Calculated properties

## Na2AlScTe4 (P2/m)
PBEsol results
V/N: 27.5 Å³ per atom

## Mo4SSe3Te4 (Cm)
r2SCAN+rVV10 results
calculated bandgap: 0.65 eV

## Au3VS3Te (R3m)
PBEsol results
bulk modulus: 39 GPa

## Heusler MnNi2Sb (Fm-3m), +1% uniaxial strain along [001]
PBEsol results
V/N: 13.3 Å³ per atom
experiment: unstrained MnNi2Sb (Fm-3m): volume = 13.50 Å³/atom (diffraction)